Simulation summary

Crystal	Space group	System	Method	Result	observed
Al1 Ga3 In4 Sb8	P-4m2	-	PET-OMat-S (machine-learned potential)	formation energy -0.11 eV/atom	-
Fe3 Ge1	Pm-3m	ε_biax = -0.8% in the (001) plane	r2SCAN meta-GGA	density of states within about 0.2 eV of the Fermi level 0.395 states/eV per atom; mean Fermi velocity 5.272 10⁵ m/s; spin polarisation near the Fermi level 8.20 %; largest spin moment on one atom 2.739 μB; energy relative to the unstrained cell 0.976 meV/atom; mean in-plane stress, positive in tension -1.506 GPa	unstrained Fe3 Ge1 (Pm-3m): ordered moment 2.2 μB (for Fe, by magnetisation measurements)